Simulation summary

Y9Al3S2O (P-3m1, trigonal) by r2SCAN => mean atomic volume 25 Å³ per atom
TiNi (Cmcm, orthorhombic) by PBEsol => mean atomic volume 13 Å³ per atom; vs experiment: TiNi (P21/m): volume 13.69 Å³/atom (diffraction)